Computed values

PBEsol+D3 run on ordered BaSe₀.₇₅S₀.₂₅ in Pm3̄m finished: volume = 33.9 Å³/atom
r2SCAN meta-GGA run on SnBi intermetallic, film with its surfaces parallel to the (001) planes, thickness ~10 Å, Al replacing the outermost Sn atoms (remark: doubtful) finished: density of states within about 0.2 eV of the Fermi level = 0.478 states/eV per atom
DFT (PBEsol) run on (112̄0)-oriented ZrSiC₂ surface in P3m1, 8.3 Å thick finished: work function = 4.00 eV
BLYP+D3 run on MgZn2In2O6 in R3m, N substituting for O (next to 1 In and 3 Zn), 5.56% N finished: net spin moment of the cell = 0.998 μB, largest spin moment on one atom = 0.351 μB
MACE-MPA-0 (machine-learned potential) run on 1T-CrTe₂ in P3̄m1 (remark: doubtful: it includes the strain energy of another functional's geometry) finished: formation energy = -0.21 eV/atom
Stillinger-Weber (force field) run on ordered HgSe₀.₅S₀.₅ in P4̄m2 finished: volume = 26.6 Å³/atom
DFT (PBEsol) run on Hf8AlGe3 in P422 (remark: doubtful) finished: energy of mixing from Hf2Ge and Hf2Al in the I4/mcm structure = -11.78 meV/atom
r2SCAN+D4 run on ordered Ga₀.₅Al₀.₅N in Cm, neutral vacancy on the Al sublattice (V_Al) (site 1 of 2), biaxially strained by -3.6% in the (100) plane ({0001} in hexagonal notation), cell of 32 atoms, elemental reference states (remark: doubtful: it includes the strain energy of another functional's geometry) finished: formation energy = 9.34 eV
DFT (PBEsol) run on NiO in Fm-3m, (001) surface, 6.1 Å film (remark: not the ground state; doubtful) finished: spin polarisation near the Fermi level = -30.68 %, largest spin moment on one atom = 1.119 μB
optB88-vdW run on scandium indium gallium nitride (Sc₂In₂GaN₅) in R3m, neutral vacancy on the In sublattice (V_In) (site 2 of 2), calculated in a cell of 30 atoms (remark: doubtful: the moment doesn't fit the electron count, so bands are partly filled on this k-mesh) finished: net spin moment of the cell = 1.94 μB, largest spin moment on one atom = 0.321 μB
DFT (PBE) run on MnSb in P63/mmc, (11-20) surface, 8.0 Å film finished: work function = 4.19 eV
DFT (PBE) run on (0 0 1)-oriented alpha-cristobalite SiO₂ surface, 7.1 Å thick finished: electron affinity = 4.55 eV [lab value: SiO2 (phase not stated): electron affinity 0.9 eV]
spline MEAM (force field) run on body-centered cubic Ta, neutral Ta interstitial (Taᵢ), 32-atom supercell, referenced to the pure elements finished: formation energy = 8.35 eV
DFT (PBEsol) run on NiPt intermetallic, film with its surfaces parallel to the (110) planes, parent-cubic {100} orientation, with a thickness of about 8 Å finished: magnetic moment = 0.47 μB/atom
DFT (PBE) run on Bi₂Sb₂SeTe₂S₃, Si replacing Sb (Si_Sb) (3-fold site) in a sheet, 12.5% Si doping finished: theoretical widest gap near the Fermi level = 0.459 eV, theoretical gap between filled and empty levels = 0.000 eV
vdW-DF run on (112̄0)-oriented Zn₂CdS₂Se surface in P3m1, 5.9 Å thick finished: ionization potential = 6.00 eV
r2SCAN meta-GGA run on manganese phosphide (MnP) in Pnma finished: density of states within about 0.2 eV of the Fermi level = 0.996 states/eV per atom
HSE06@PBE run on sinoite (Si₂N₂O), (0 1 0) surface, 11.1 Å thick finished: electron affinity = 2.99 eV
r2SCAN+D4 run on indium gallium arsenide (In₂GaAs₃), film with its surfaces parallel to the (112̄0) planes, parent-cubic {110} orientation, with a thickness of about 11 Å finished: electron affinity = 4.17 eV
WC run on NbWTe4 in P-6m2 (remark: doubtful) finished: density of states within about 0.4 eV of the Fermi level = 0.464 states/eV per atom
r2SCAN meta-GGA run on diamond (C), (1 1 1) surface, H-terminated 4.1 Å slab finished: electron affinity = 0.66 eV
DFT (PBEsol) run on MoNi4 in I4/m, (110) surface, 12.2 Å film finished: work function = 4.64 eV
r2SCAN meta-GGA run on CuPt-ordered InAlP2 in R3m, (11-20) surface, 10.1 Å film finished: ionization potential = 5.69 eV
r2SCAN meta-GGA run on MoSTe, 2D sheet finished: lattice constant a = 3.367 Å, mean distance to the nearest neighbour = 2.526 Å, height between the outermost atoms = 3.351 Å, mean distance from S to its 3 nearest neighbours = 2.434 Å
PET-MAD-S 1.6 (machine-learned potential) run on cubic CsSnI3 in Pm-3m finished: volume = 48.2 Å³/atom [lab value: CsSnI3 (Pnma): volume 43.59 Å³/atom (300 K, diffraction)]
GW (G0W0 from PBE) run on SnGeO4 in Pnc2 finished: theoretical band gap = 2.80 eV
PET-MAD-S 1.6 (machine-learned potential) run on ordered Ge₀.₀₆₂₅Si₀.₉₃₇₅ in Cm, In replacing Si (In_Si) (site 3 of 15), site fraction 1/45 finished: substitution energy = 0.76 eV
revPBE run on (1 0 0)-oriented Ge₃Si₂C surface in Imm2, 9.1 Å thick (remark: doubtful: so small a gap may close between the k-points) finished: theoretical band gap = 0.02 eV
DFT-LDA run on CuGaSSe in Cc, (010) surface, 11.5 Å film (remark: doubtful: it includes the strain energy of another functional's geometry) finished: surface energy = 0.59 J/m2
PET-OMAD-S (machine-learned potential) run on ordered CdSe₀.₅Te₀.₅ in P4̄m2, neutral antisite Te on the Se sublattice (Te_Se), 32-atom supercell, referenced to the pure elements finished: formation energy = 0.35 eV
DFT (PBEsol) run on lanthanum yttrium niobium oxide (LaYNb₂O₈) in C2, neutral vacancy on the Nb sublattice (V_Nb) (site 2 of 2), calculated in a cell of 24 atoms finished: mean outward shift of the defect site's first shell of neighbours = -0.512 Å, largest shift of a host atom = 1.855 Å
SevenNet-l3i5 (machine-learned potential) run on (112̄0)-oriented AlInNSb surface in P3m1, 3.9 Å thick finished: surface energy = 0.19 J/m2